Relaxed structures from a DFT study of Fe on Mo's site in MoSe2 (P63/mmc)

They can include metastable forms and reference structures, such as a clean host or a free molecule. Learned potentials proposed many of the starting structures, and made any amorphous part.

A periodic cell (FeMo17Se36, atomic moments summing to 2.1 μB), relaxed in r2SCAN+rVV10 with forces of up to 0.11 eV/Å left:
54
Lattice="9.916 0 0 4.958 8.5875 0 0 0 13.0926" pbc="T T T"
Se 4.961 0.941 1.6
Se 3.32 3.832 1.613
Se 6.596 3.836 1.61
Se 4.969 6.713 1.625
Se 8.286 6.674 1.596
Se 11.556 6.67 1.594
Se 1.628 0.98 1.689
Se 8.294 0.986 1.691
Se 9.91 3.676 1.735
Fe 9.919 1.789 3.277
Mo 3.355 1.935 3.277
Mo 6.555 1.942 3.277
Mo 4.953 4.793 3.277
Mo 8.217 4.789 3.278
Mo 11.606 4.787 3.277
Mo 6.659 7.618 3.276
Mo 9.919 7.616 3.277
Mo 13.185 7.61 3.276
Se 9.911 3.676 4.817
Se 1.627 0.981 4.865
Se 8.294 0.985 4.863
Se 3.319 3.831 4.942
Se 6.596 3.835 4.946
Se 4.969 6.713 4.928
Se 4.96 0.94 4.954
Se 8.286 6.675 4.957
Se 11.557 6.67 4.959
Se 3.303 1.908 8.165
Se 6.61 1.908 8.165
Se 9.914 1.906 8.166
Se 4.957 4.772 8.167
Se 8.264 4.768 8.164
Se 11.566 4.768 8.164
Se 6.61 7.634 8.165
Se 9.916 7.633 8.167
Se 13.219 7.634 8.164
Mo 1.656 0.96 9.823
Mo 4.962 0.961 9.823
Mo 8.267 0.959 9.822
Mo 3.308 3.822 9.823
Mo 6.615 3.823 9.822
Mo 9.92 3.819 9.822
Mo 4.961 6.687 9.823
Mo 8.267 6.683 9.822
Mo 11.573 6.683 9.823
Se 3.304 1.907 11.481
Se 6.61 1.907 11.481
Se 9.914 1.906 11.479
Se 4.957 4.772 11.479
Se 8.264 4.768 11.482
Se 11.565 4.768 11.482
Se 6.61 7.634 11.481
Se 9.916 7.632 11.478
Se 13.219 7.634 11.482

A periodic cell (FeMo17Se36, charge +2), relaxed in HSE06:
54
Lattice="9.916 0 0 4.958 8.5875 0 0 0 13.0926" pbc="T T T"
Se 4.971 0.963 1.641
Se 3.315 3.82 1.627
Se 6.624 3.826 1.625
Se 4.974 6.686 1.625
Se 8.282 6.691 1.611
Se 11.581 6.687 1.635
Se 1.588 0.988 1.707
Se 8.366 1.012 1.71
Se 9.915 3.751 1.699
Mo 3.31 1.916 3.276
Mo 6.62 1.921 3.276
Fe 9.931 1.925 3.273
Mo 4.965 4.773 3.273
Mo 8.256 4.797 3.272
Mo 11.58 4.772 3.271
Mo 6.631 7.609 3.273
Mo 9.924 7.637 3.273
Mo 13.236 7.629 3.273
Se 1.585 0.989 4.843
Se 8.364 1.008 4.841
Se 9.916 3.751 4.841
Se 4.97 0.963 4.908
Se 3.312 3.823 4.919
Se 6.626 3.828 4.922
Se 4.973 6.683 4.922
Se 8.282 6.69 4.935
Se 11.581 6.685 4.91
Se 3.318 1.912 8.184
Se 6.624 1.912 8.184
Se 9.93 1.915 8.187
Se 4.97 4.778 8.188
Se 8.278 4.777 8.183
Se 11.581 4.777 8.182
Se 6.625 7.642 8.185
Se 9.929 7.641 8.186
Se 13.235 7.642 8.183
Mo 1.67 0.966 9.82
Mo 4.975 0.966 9.819
Mo 8.281 0.966 9.818
Mo 3.32 3.827 9.818
Mo 6.631 3.826 9.817
Mo 9.934 3.828 9.816
Mo 4.975 6.694 9.819
Mo 8.28 6.691 9.818
Mo 11.586 6.691 9.816
Se 9.929 1.917 11.449
Se 4.971 4.778 11.447
Se 3.317 1.915 11.454
Se 6.625 1.916 11.453
Se 8.278 4.779 11.451
Se 11.579 4.78 11.452
Se 6.624 7.643 11.453
Se 9.929 7.64 11.45
Se 13.231 7.643 11.452

A periodic cell (FeMo17Se36, charge +2), relaxed in HSE06:
54
Lattice="9.916 0 0 4.958 8.5875 0 0 0 13.0926" pbc="T T T"
Se 4.975 0.948 1.611
Se 3.311 3.819 1.638
Se 6.616 3.828 1.633
Se 4.971 6.675 1.629
Se 8.292 6.695 1.6
Se 11.569 6.697 1.607
Se 1.637 0.962 1.695
Se 8.326 0.989 1.701
Se 9.917 3.807 1.683
Mo 3.354 1.902 3.275
Mo 6.578 1.919 3.276
Fe 9.943 1.933 3.273
Mo 4.963 4.77 3.273
Mo 8.239 4.829 3.275
Mo 11.59 4.819 3.271
Mo 6.646 7.579 3.271
Mo 9.93 7.642 3.273
Mo 13.216 7.591 3.27
Se 8.328 0.986 4.846
Se 4.973 0.947 4.937
Se 1.633 0.964 4.858
Se 3.309 3.821 4.908
Se 6.618 3.828 4.915
Se 9.918 3.81 4.854
Se 4.97 6.673 4.915
Se 8.29 6.699 4.946
Se 11.571 6.699 4.936
Se 3.317 1.913 8.185
Se 6.624 1.913 8.184
Se 9.929 1.914 8.187
Se 4.971 4.777 8.188
Se 8.278 4.777 8.184
Se 11.58 4.777 8.184
Se 6.624 7.642 8.185
Se 9.929 7.641 8.188
Se 13.234 7.642 8.184
Mo 1.669 0.966 9.819
Mo 4.975 0.967 9.819
Mo 8.281 0.966 9.818
Mo 3.321 3.827 9.818
Mo 6.63 3.826 9.818
Mo 9.933 3.828 9.817
Mo 4.975 6.694 9.819
Mo 8.28 6.69 9.819
Mo 11.587 6.69 9.818
Se 9.928 1.917 11.45
Se 4.97 4.778 11.449
Se 9.929 7.641 11.449
Se 3.316 1.915 11.453
Se 6.625 1.915 11.453
Se 8.277 4.778 11.451
Se 11.579 4.778 11.452
Se 6.624 7.643 11.453
Se 13.233 7.643 11.452

A periodic cell (FeMo17Se36, charge +1, net moment 1 μB), relaxed in HSE06:
54
Lattice="9.916 0 0 4.958 8.5875 0 0 0 13.0926" pbc="T T T"
Se 4.959 0.942 1.618
Se 3.293 3.805 1.643
Se 6.62 3.814 1.64
Se 4.955 6.648 1.621
Se 8.276 6.7 1.596
Se 11.557 6.695 1.61
Se 1.597 0.951 1.714
Se 8.334 0.97 1.717
Se 9.906 3.839 1.678
Mo 3.333 1.886 3.274
Mo 6.577 1.901 3.274
Fe 9.922 1.996 3.274
Mo 4.954 4.755 3.274
Mo 8.242 4.842 3.274
Mo 11.571 4.819 3.274
Mo 6.613 7.545 3.273
Mo 9.911 7.638 3.274
Mo 13.222 7.561 3.273
Se 1.597 0.951 4.836
Se 8.334 0.969 4.83
Se 4.959 0.941 4.93
Se 3.294 3.804 4.904
Se 6.62 3.813 4.908
Se 9.906 3.84 4.869
Se 4.956 6.647 4.926
Se 11.559 6.695 4.937
Se 8.276 6.7 4.952
Se 3.304 1.906 8.184
Se 6.612 1.906 8.184
Se 9.916 1.908 8.186
Se 4.958 4.767 8.186
Se 8.264 4.769 8.185
Se 11.569 4.769 8.185
Se 6.61 7.634 8.186
Se 9.917 7.634 8.187
Se 13.223 7.633 8.185
Mo 1.655 0.958 9.821
Mo 4.962 0.958 9.82
Mo 8.268 0.957 9.82
Mo 3.308 3.817 9.82
Mo 6.615 3.817 9.82
Mo 9.92 3.819 9.82
Mo 4.962 6.681 9.82
Mo 8.267 6.682 9.82
Mo 11.574 6.681 9.82
Se 3.305 1.906 11.457
Se 6.612 1.906 11.457
Se 9.916 1.908 11.454
Se 4.958 4.767 11.454
Se 8.264 4.769 11.454
Se 11.569 4.769 11.455
Se 6.61 7.633 11.455
Se 9.918 7.633 11.453
Se 13.223 7.633 11.456

A periodic cell (FeMo17Se36, net moment 2 μB), relaxed in HSE06:
54
Lattice="9.916 0 0 4.958 8.5875 0 0 0 13.0926" pbc="T T T"
Se 4.972 0.943 1.606
Se 3.279 3.805 1.647
Se 6.597 3.822 1.631
Se 4.955 6.664 1.627
Se 8.283 6.693 1.599
Se 11.562 6.701 1.605
Se 1.634 0.941 1.696
Se 8.347 1.002 1.73
Se 9.895 3.814 1.695
Mo 3.346 1.87 3.269
Mo 6.564 1.931 3.271
Fe 9.993 1.957 3.27
Mo 4.947 4.765 3.27
Mo 8.208 4.835 3.271
Mo 11.554 4.83 3.27
Mo 6.633 7.551 3.269
Mo 9.922 7.639 3.27
Mo 13.22 7.577 3.268
Se 1.633 0.941 4.843
Se 8.348 1.001 4.81
Se 9.896 3.815 4.845
Se 4.971 0.942 4.934
Se 3.279 3.805 4.892
Se 6.597 3.822 4.909
Se 4.954 6.664 4.91
Se 8.282 6.694 4.94
Se 11.564 6.702 4.933
Se 3.303 1.907 8.179
Se 6.611 1.908 8.18
Se 9.915 1.908 8.18
Se 4.955 4.769 8.181
Se 8.262 4.769 8.18
Se 11.567 4.77 8.179
Se 6.609 7.633 8.181
Se 9.916 7.634 8.182
Se 13.221 7.635 8.18
Mo 1.655 0.958 9.816
Mo 4.961 0.959 9.816
Mo 8.268 0.958 9.816
Mo 3.306 3.818 9.816
Mo 6.613 3.819 9.816
Mo 9.919 3.819 9.816
Mo 4.96 6.682 9.816
Mo 8.266 6.682 9.816
Mo 11.573 6.682 9.816
Se 9.917 7.634 11.45
Se 3.304 1.907 11.453
Se 6.611 1.907 11.453
Se 9.916 1.908 11.452
Se 4.955 4.769 11.451
Se 8.262 4.769 11.452
Se 11.567 4.769 11.453
Se 6.609 7.633 11.452
Se 13.221 7.634 11.453

A periodic cell (FeMo17Se36, net moment 2 μB), relaxed in HSE06 with forces of up to 0.14 eV/Å left:
54
Lattice="9.916 0 0 4.958 8.5875 0 0 0 13.0926" pbc="T T T"
Se 4.965 0.945 1.614
Se 6.617 3.816 1.644
Se 9.901 3.892 1.634
Se 4.959 6.643 1.622
Se 8.268 6.705 1.605
Se 11.563 6.709 1.608
Se 1.654 0.917 1.653
Se 8.341 0.981 1.711
Se 3.268 3.797 1.652
Mo 3.326 1.862 3.269
Mo 6.582 1.901 3.271
Fe 9.952 1.959 3.27
Mo 4.943 4.749 3.27
Mo 8.245 4.848 3.27
Mo 11.541 4.833 3.269
Mo 6.605 7.548 3.27
Mo 9.916 7.645 3.27
Mo 13.231 7.569 3.268
Se 8.341 0.98 4.83
Se 1.652 0.917 4.884
Se 4.965 0.944 4.926
Se 3.268 3.797 4.887
Se 6.616 3.816 4.897
Se 9.902 3.893 4.906
Se 4.958 6.644 4.917
Se 8.268 6.705 4.935
Se 11.565 6.71 4.93
Se 3.304 1.907 8.18
Se 6.612 1.907 8.179
Se 9.917 1.909 8.181
Se 4.956 4.768 8.181
Se 8.262 4.77 8.181
Se 11.568 4.77 8.179
Se 6.609 7.632 8.181
Se 9.916 7.634 8.182
Se 13.222 7.634 8.18
Mo 1.656 0.957 9.816
Mo 4.962 0.959 9.816
Mo 8.269 0.958 9.816
Mo 3.307 3.818 9.816
Mo 6.614 3.819 9.816
Mo 9.919 3.821 9.816
Mo 4.961 6.681 9.816
Mo 8.266 6.682 9.816
Mo 11.573 6.682 9.816
Se 3.304 1.907 11.453
Se 6.612 1.907 11.453
Se 9.917 1.909 11.451
Se 4.956 4.768 11.452
Se 8.262 4.77 11.451
Se 11.568 4.771 11.452
Se 6.609 7.632 11.451
Se 9.917 7.633 11.45
Se 13.222 7.634 11.452

A periodic cell (FeMo17Se36, charge -1, net moment 3 μB), relaxed in HSE06 with forces of up to 0.19 eV/Å left:
54
Lattice="9.916 0 0 4.958 8.5875 0 0 0 13.0926" pbc="T T T"
Se 4.945 0.999 1.614
Se 3.278 3.883 1.646
Se 6.575 3.898 1.636
Se 8.276 6.721 1.614
Se 11.522 6.724 1.609
Se 1.676 0.982 1.658
Se 8.238 1.023 1.693
Se 9.875 3.836 1.687
Se 4.943 6.766 1.66
Fe 9.903 1.811 3.268
Mo 3.335 1.976 3.275
Mo 6.526 2.001 3.278
Mo 4.929 4.838 3.276
Mo 8.191 4.859 3.279
Mo 11.563 4.862 3.28
Mo 6.677 7.658 3.272
Mo 9.899 7.672 3.276
Mo 13.13 7.659 3.273
Se 8.247 1.028 4.849
Se 1.665 0.988 4.883
Se 4.94 0.996 4.938
Se 3.28 3.881 4.908
Se 6.573 3.898 4.92
Se 9.876 3.851 4.882
Se 8.273 6.727 4.938
Se 11.525 6.73 4.943
Se 4.944 6.769 4.888
Se 3.304 1.899 8.185
Se 6.611 1.899 8.185
Se 9.916 1.898 8.184
Se 4.956 4.763 8.184
Se 8.262 4.76 8.184
Se 11.567 4.759 8.183
Se 6.609 7.623 8.185
Se 9.915 7.625 8.187
Se 13.221 7.624 8.185
Mo 1.655 0.947 9.822
Mo 4.96 0.949 9.823
Mo 8.268 0.948 9.822
Mo 3.307 3.811 9.822
Mo 6.613 3.812 9.822
Mo 9.918 3.81 9.822
Mo 4.96 6.673 9.823
Mo 8.265 6.671 9.822
Mo 11.572 6.67 9.822
Se 3.303 1.899 11.46
Se 6.612 1.899 11.459
Se 9.916 1.898 11.46
Se 4.956 4.762 11.46
Se 8.263 4.759 11.461
Se 11.566 4.759 11.461
Se 6.611 7.623 11.46
Se 9.916 7.622 11.457
Se 13.22 7.624 11.46

A periodic cell (FeMo17Se36, charge -2, net moment 4 μB), relaxed in HSE06 with forces of up to 0.14 eV/Å left:
54
Lattice="9.916 0 0 4.958 8.5875 0 0 0 13.0926" pbc="T T T"
Se 4.968 0.944 1.599
Se 3.288 3.811 1.647
Se 6.612 3.828 1.642
Se 4.966 6.67 1.64
Se 8.28 6.695 1.624
Se 11.561 6.696 1.605
Se 1.645 0.945 1.669
Se 8.308 0.978 1.703
Se 9.903 3.826 1.663
Mo 3.354 1.893 3.269
Mo 6.553 1.918 3.272
Fe 9.885 1.87 3.271
Mo 4.95 4.764 3.27
Mo 8.241 4.819 3.269
Mo 11.575 4.824 3.271
Mo 6.635 7.585 3.271
Mo 9.924 7.642 3.27
Mo 13.204 7.578 3.268
Se 8.307 0.98 4.837
Se 1.642 0.944 4.867
Se 4.964 0.943 4.941
Se 3.288 3.811 4.893
Se 6.613 3.829 4.899
Se 9.905 3.826 4.88
Se 4.965 6.67 4.9
Se 8.281 6.693 4.916
Se 11.563 6.699 4.934
Se 3.305 1.909 8.176
Se 6.613 1.91 8.177
Se 9.918 1.912 8.176
Se 4.958 4.772 8.176
Se 8.265 4.772 8.175
Se 11.567 4.771 8.175
Se 6.611 7.634 8.175
Se 9.917 7.636 8.179
Se 13.224 7.636 8.177
Mo 1.657 0.958 9.815
Mo 4.962 0.96 9.816
Mo 8.27 0.96 9.816
Mo 3.308 3.821 9.816
Mo 6.616 3.822 9.816
Mo 9.92 3.823 9.817
Mo 4.963 6.683 9.816
Mo 8.267 6.683 9.816
Mo 11.574 6.682 9.815
Se 3.304 1.908 11.456
Se 6.614 1.909 11.454
Se 9.919 1.91 11.455
Se 4.958 4.771 11.455
Se 8.264 4.771 11.456
Se 11.568 4.771 11.456
Se 6.612 7.635 11.455
Se 9.918 7.633 11.453
Se 13.224 7.635 11.454

A periodic cell (FeMo17Se36, charge -2, net moment 4 μB), relaxed in HSE06 with forces of up to 0.19 eV/Å left:
54
Lattice="9.916 0 0 4.958 8.5875 0 0 0 13.0926" pbc="T T T"
Se 1.685 0.918 1.639
Se 4.978 0.95 1.613
Se 8.272 0.959 1.643
Se 6.609 3.822 1.642
Se 9.903 3.869 1.64
Se 4.959 6.675 1.643
Se 8.279 6.692 1.623
Se 11.572 6.707 1.611
Se 3.272 3.801 1.658
Mo 3.351 1.855 3.27
Mo 6.567 1.915 3.269
Fe 9.919 1.902 3.27
Mo 4.945 4.764 3.27
Mo 8.239 4.822 3.27
Mo 11.542 4.843 3.269
Mo 6.639 7.585 3.27
Mo 9.931 7.643 3.27
Mo 13.204 7.589 3.271
Se 1.686 0.918 4.9
Se 4.98 0.949 4.927
Se 8.273 0.956 4.897
Se 3.272 3.801 4.882
Se 6.609 3.821 4.896
Se 9.903 3.867 4.899
Se 4.96 6.675 4.898
Se 8.279 6.691 4.916
Se 11.571 6.705 4.928
Se 3.305 1.909 8.175
Se 6.613 1.908 8.176
Se 9.917 1.91 8.178
Se 4.957 4.771 8.178
Se 8.264 4.771 8.176
Se 11.567 4.771 8.175
Se 6.61 7.635 8.176
Se 9.917 7.636 8.179
Se 13.222 7.636 8.175
Mo 1.658 0.957 9.815
Mo 4.962 0.961 9.816
Mo 8.267 0.958 9.816
Mo 3.306 3.819 9.816
Mo 6.615 3.819 9.816
Mo 9.919 3.823 9.816
Mo 4.961 6.684 9.816
Mo 8.265 6.682 9.816
Mo 11.575 6.682 9.816
Se 3.304 1.907 11.457
Se 6.614 1.908 11.457
Se 9.917 1.909 11.454
Se 4.957 4.77 11.454
Se 8.264 4.771 11.456
Se 11.569 4.771 11.457
Se 6.611 7.635 11.456
Se 9.918 7.634 11.453
Se 13.222 7.636 11.456

A periodic cell (FeMo17Se36, charge -3, net moment 5 μB), relaxed in HSE06 with forces of up to 0.13 eV/Å left:
54
Lattice="9.916 0 0 4.958 8.5875 0 0 0 13.0926" pbc="T T T"
Se 1.664 0.945 1.649
Se 4.964 0.948 1.604
Se 6.617 3.822 1.644
Se 9.914 3.844 1.64
Se 4.963 6.683 1.648
Se 8.277 6.692 1.627
Se 11.566 6.696 1.61
Se 8.259 0.954 1.651
Se 3.293 3.811 1.651
Mo 3.361 1.887 3.271
Mo 6.55 1.905 3.268
Fe 9.904 1.893 3.27
Mo 4.954 4.769 3.27
Mo 8.25 4.818 3.268
Mo 11.575 4.83 3.268
Mo 6.641 7.596 3.272
Mo 9.922 7.64 3.27
Mo 13.191 7.585 3.272
Se 1.671 0.942 4.898
Se 4.967 0.948 4.935
Se 8.259 0.952 4.89
Se 3.292 3.813 4.888
Se 6.619 3.822 4.891
Se 9.913 3.836 4.892
Se 4.963 6.681 4.897
Se 8.279 6.689 4.912
Se 11.564 6.692 4.93
Se 3.304 1.908 8.171
Se 6.614 1.906 8.172
Se 9.917 1.911 8.175
Se 4.958 4.772 8.177
Se 8.265 4.771 8.172
Se 11.567 4.77 8.171
Se 6.61 7.635 8.171
Se 9.916 7.636 8.178
Se 13.221 7.639 8.17
Mo 1.661 0.955 9.814
Mo 4.963 0.963 9.817
Mo 8.265 0.957 9.816
Mo 3.306 3.818 9.816
Mo 6.618 3.817 9.816
Mo 9.92 3.827 9.817
Mo 4.961 6.688 9.816
Mo 8.263 6.681 9.816
Mo 11.578 6.682 9.815
Se 3.303 1.907 11.461
Se 6.615 1.905 11.462
Se 9.918 1.909 11.456
Se 4.959 4.771 11.455
Se 8.264 4.771 11.46
Se 11.569 4.771 11.46
Se 6.611 7.636 11.46
Se 9.918 7.633 11.454
Se 13.221 7.638 11.46

A periodic cell (FeMo17Se36, charge -4), relaxed in HSE06 with forces of up to 0.17 eV/Å left:
54
Lattice="9.916 0 0 4.958 8.5875 0 0 0 13.0926" pbc="T T T"
Se 4.962 0.965 1.613
Se 3.318 3.863 1.645
Se 6.589 3.875 1.637
Se 8.287 6.7 1.627
Se 11.558 6.699 1.609
Se 1.651 1.017 1.713
Se 8.273 1.02 1.724
Se 4.971 6.754 1.652
Se 9.91 3.631 1.804
Fe 9.919 1.714 3.281
Mo 3.392 1.969 3.281
Mo 6.517 1.987 3.279
Mo 4.951 4.835 3.279
Mo 8.207 4.822 3.277
Mo 11.609 4.836 3.276
Mo 9.926 7.642 3.278
Mo 13.177 7.631 3.281
Mo 6.664 7.652 3.28
Se 8.267 1.015 4.842
Se 9.911 3.64 4.753
Se 1.655 1.011 4.856
Se 4.964 0.962 4.943
Se 3.316 3.864 4.913
Se 6.59 3.875 4.92
Se 8.29 6.699 4.93
Se 11.555 6.697 4.948
Se 4.972 6.754 4.906
Se 4.944 4.691 8.088
Se 3.323 1.915 8.176
Se 6.579 1.923 8.164
Se 9.927 1.946 8.18
Se 8.241 4.772 8.204
Se 11.582 4.79 8.193
Se 9.917 7.625 8.19
Se 6.562 7.661 8.229
Se 13.295 7.662 8.244
Mo 4.965 0.961 9.824
Mo 1.669 1.058 9.823
Mo 8.251 1.091 9.823
Mo 3.349 3.816 9.824
Mo 6.526 3.802 9.824
Mo 9.939 3.832 9.823
Mo 4.997 6.439 9.823
Mo 8.252 6.696 9.823
Mo 11.586 6.696 9.822
Se 8.241 4.772 11.443
Se 6.564 7.661 11.418
Se 13.295 7.662 11.4
Se 3.323 1.915 11.472
Se 6.579 1.923 11.483
Se 9.927 1.946 11.467
Se 11.581 4.792 11.453
Se 9.918 7.624 11.454
Se 4.945 4.692 11.56

A periodic cell (FeMo17Se36, charge -4, net moment 4 μB), relaxed in HSE06 with forces of up to 0.22 eV/Å left:
54
Lattice="9.916 0 0 4.958 8.5875 0 0 0 13.0926" pbc="T T T"
Se 1.685 0.961 1.642
Se 4.964 0.965 1.619
Se 8.241 0.978 1.648
Se 8.279 6.705 1.637
Se 11.567 6.713 1.617
Se 3.292 3.834 1.66
Se 6.612 3.847 1.653
Se 9.913 3.847 1.658
Se 4.961 6.715 1.662
Mo 3.363 1.911 3.279
Mo 6.547 1.934 3.277
Fe 9.921 1.869 3.279
Mo 4.954 4.796 3.279
Mo 8.242 4.832 3.278
Mo 11.579 4.851 3.278
Mo 6.649 7.626 3.28
Mo 9.925 7.65 3.278
Mo 13.183 7.619 3.28
Se 1.689 0.959 4.918
Se 4.967 0.964 4.938
Se 8.24 0.976 4.91
Se 3.292 3.836 4.897
Se 6.613 3.847 4.902
Se 9.913 3.845 4.898
Se 4.961 6.715 4.898
Se 8.28 6.703 4.92
Se 11.567 6.711 4.94
Se 4.952 4.709 8.143
Se 3.311 1.901 8.173
Se 6.603 1.905 8.178
Se 9.917 1.945 8.18
Se 8.249 4.778 8.193
Se 11.578 4.784 8.19
Se 9.919 7.631 8.188
Se 6.581 7.651 8.215
Se 13.26 7.651 8.214
Mo 1.653 1.03 9.823
Mo 4.961 0.954 9.825
Mo 8.271 1.037 9.824
Mo 3.321 3.799 9.824
Mo 6.59 3.805 9.824
Mo 9.921 3.842 9.824
Mo 4.972 6.539 9.824
Mo 8.263 6.687 9.824
Mo 11.582 6.691 9.823
Se 6.582 7.651 11.433
Se 13.26 7.651 11.433
Se 3.31 1.901 11.476
Se 6.605 1.905 11.471
Se 9.918 1.944 11.468
Se 4.953 4.707 11.505
Se 8.248 4.778 11.455
Se 11.579 4.784 11.457
Se 9.921 7.628 11.46

A periodic cell (FeMo17Se36, charge -4, net moment 2 μB), relaxed in HSE06 with forces of up to 0.11 eV/Å left:
54
Lattice="9.916 0 0 4.958 8.5875 0 0 0 13.0926" pbc="T T T"
Se 4.983 0.933 1.577
Se 6.607 3.829 1.642
Se 4.966 6.683 1.649
Se 8.288 6.682 1.625
Se 11.56 6.714 1.583
Se 1.666 0.946 1.676
Se 8.277 0.97 1.679
Se 3.273 3.801 1.666
Se 9.915 3.834 1.662
Mo 3.412 1.849 3.271
Mo 6.533 1.911 3.269
Fe 9.771 1.896 3.267
Mo 4.949 4.767 3.269
Mo 8.242 4.809 3.268
Mo 11.562 4.883 3.269
Mo 6.663 7.58 3.272
Mo 9.935 7.644 3.27
Mo 13.177 7.579 3.269
Se 1.668 0.942 4.868
Se 8.278 0.972 4.858
Se 3.272 3.802 4.873
Se 6.607 3.83 4.894
Se 9.915 3.83 4.875
Se 4.964 6.681 4.892
Se 8.29 6.678 4.915
Se 4.984 0.931 4.963
Se 11.561 6.713 4.956
Se 4.92 4.79 8.14
Se 3.313 1.915 8.181
Se 6.624 1.915 8.189
Se 9.934 1.9 8.177
Se 8.265 4.733 8.216
Se 11.588 4.789 8.154
Se 6.613 7.623 8.182
Se 9.916 7.634 8.185
Se 13.227 7.639 8.177
Mo 8.295 0.942 9.816
Mo 1.674 0.954 9.816
Mo 4.959 0.963 9.817
Mo 3.307 3.837 9.816
Mo 10.016 3.814 9.817
Mo 6.502 3.857 9.816
Mo 4.949 6.673 9.816
Mo 8.267 6.679 9.816
Mo 11.585 6.684 9.816
Se 6.625 1.915 11.445
Se 8.263 4.733 11.417
Se 6.613 7.623 11.449
Se 9.916 7.631 11.447
Se 3.312 1.915 11.453
Se 9.934 1.898 11.457
Se 4.92 4.79 11.492
Se 11.589 4.789 11.478
Se 13.227 7.638 11.454

A periodic cell (FeMo17Se36, charge -4, net moment 6 μB), relaxed in HSE06 with forces of up to 0.32 eV/Å left:
54
Lattice="9.916 0 0 4.958 8.5875 0 0 0 13.0926" pbc="T T T"
Se 1.671 0.942 1.645
Se 4.97 0.95 1.605
Se 8.247 0.941 1.636
Se 6.619 3.821 1.645
Se 9.916 3.855 1.636
Se 4.965 6.684 1.649
Se 8.276 6.692 1.628
Se 11.564 6.697 1.611
Se 3.292 3.809 1.653
Mo 3.368 1.882 3.27
Mo 6.558 1.901 3.268
Fe 9.859 1.907 3.269
Mo 4.957 4.769 3.269
Mo 8.254 4.817 3.269
Mo 11.573 4.832 3.268
Mo 6.641 7.599 3.271
Mo 9.923 7.641 3.27
Mo 13.189 7.585 3.271
Se 1.674 0.94 4.898
Se 4.972 0.949 4.934
Se 8.246 0.939 4.904
Se 3.291 3.81 4.886
Se 6.62 3.821 4.891
Se 9.916 3.851 4.9
Se 4.965 6.682 4.893
Se 8.277 6.691 4.912
Se 11.563 6.693 4.928
Se 4.92 4.794 8.138
Se 3.311 1.915 8.184
Se 6.622 1.914 8.188
Se 9.931 1.899 8.18
Se 8.263 4.731 8.213
Se 11.588 4.792 8.152
Se 6.612 7.623 8.181
Se 9.913 7.634 8.182
Se 13.225 7.636 8.174
Mo 8.29 0.937 9.816
Mo 1.671 0.95 9.816
Mo 4.96 0.96 9.817
Mo 3.307 3.846 9.816
Mo 10.014 3.82 9.817
Mo 6.502 3.857 9.816
Mo 4.949 6.67 9.816
Mo 8.265 6.677 9.816
Mo 11.581 6.683 9.815
Se 6.623 1.914 11.446
Se 8.262 4.731 11.419
Se 9.914 7.631 11.45
Se 3.31 1.915 11.45
Se 9.931 1.897 11.453
Se 4.92 4.792 11.494
Se 11.589 4.792 11.479
Se 6.612 7.623 11.451
Se 13.224 7.635 11.457

A periodic cell (FeMo17Se36), relaxed in HSE06:
54
Lattice="9.916 0 0 4.958 8.5875 0 0 0 13.0926" pbc="T T T"
Se 4.951 0.964 1.64
Se 3.284 3.795 1.643
Se 6.636 3.798 1.642
Se 4.958 6.608 1.61
Se 8.264 6.697 1.622
Se 11.566 6.705 1.621
Se 9.916 3.847 1.661
Se 1.491 0.981 1.766
Se 8.43 0.992 1.77
Mo 3.29 1.899 3.274
Mo 6.611 1.904 3.274
Fe 9.919 2.154 3.274
Mo 4.957 4.734 3.274
Mo 8.289 4.802 3.274
Mo 11.545 4.801 3.274
Mo 6.565 7.512 3.274
Mo 13.259 7.522 3.273
Mo 9.911 7.651 3.274
Se 1.492 0.98 4.783
Se 8.43 0.99 4.777
Se 4.952 0.963 4.908
Se 3.284 3.795 4.905
Se 6.637 3.798 4.906
Se 9.917 3.847 4.887
Se 4.957 6.608 4.936
Se 8.265 6.697 4.926
Se 11.567 6.705 4.926
Se 3.303 1.903 8.182
Se 6.613 1.902 8.182
Se 9.916 1.905 8.185
Se 4.958 4.763 8.186
Se 8.263 4.767 8.185
Se 11.569 4.767 8.184
Se 6.61 7.631 8.184
Se 9.916 7.632 8.186
Se 13.223 7.63 8.184
Mo 1.655 0.955 9.82
Mo 4.962 0.956 9.82
Mo 8.269 0.954 9.82
Mo 3.308 3.813 9.82
Mo 6.616 3.813 9.82
Mo 9.92 3.816 9.82
Mo 4.963 6.678 9.82
Mo 8.267 6.68 9.82
Mo 11.574 6.68 9.82
Se 3.304 1.903 11.458
Se 6.613 1.902 11.458
Se 9.916 1.905 11.456
Se 4.958 4.762 11.454
Se 8.264 4.767 11.455
Se 11.569 4.767 11.455
Se 6.61 7.63 11.457
Se 9.918 7.631 11.454
Se 13.223 7.63 11.457

A periodic cell (FeMo17Se36, charge -1, net moment 5 μB), relaxed in HSE06 with forces of up to 0.10 eV/Å left:
54
Lattice="9.916 0 0 4.958 8.5875 0 0 0 13.0926" pbc="T T T"
Se 4.991 0.938 1.591
Se 6.607 3.825 1.638
Se 4.963 6.664 1.634
Se 8.274 6.692 1.622
Se 11.566 6.721 1.595
Se 1.658 0.945 1.679
Se 8.293 0.967 1.667
Se 3.269 3.803 1.664
Se 9.909 3.842 1.669
Fe 9.826 1.826 3.27
Mo 3.392 1.851 3.268
Mo 6.577 1.921 3.272
Mo 4.944 4.761 3.27
Mo 8.233 4.813 3.269
Mo 11.551 4.879 3.271
Mo 6.625 7.58 3.271
Mo 9.925 7.644 3.27
Mo 13.218 7.589 3.268
Se 1.655 0.944 4.857
Se 4.987 0.937 4.949
Se 8.292 0.968 4.873
Se 3.269 3.802 4.875
Se 6.608 3.826 4.902
Se 9.912 3.843 4.874
Se 4.961 6.664 4.905
Se 8.275 6.691 4.918
Se 11.568 6.722 4.944
Se 3.306 1.91 8.178
Se 6.614 1.911 8.179
Se 9.919 1.912 8.178
Se 4.958 4.772 8.179
Se 8.266 4.772 8.178
Se 11.569 4.772 8.177
Se 6.612 7.635 8.178
Se 9.918 7.636 8.18
Se 13.225 7.636 8.179
Mo 1.659 0.96 9.815
Mo 4.964 0.961 9.816
Mo 8.272 0.962 9.816
Mo 3.309 3.822 9.816
Mo 6.617 3.823 9.816
Mo 9.922 3.824 9.817
Mo 4.965 6.684 9.816
Mo 8.268 6.684 9.816
Mo 11.575 6.684 9.816
Se 3.306 1.909 11.454
Se 6.615 1.911 11.453
Se 9.92 1.911 11.454
Se 4.958 4.771 11.453
Se 8.265 4.772 11.454
Se 11.57 4.772 11.455
Se 6.612 7.636 11.454
Se 9.918 7.635 11.452
Se 13.225 7.636 11.453
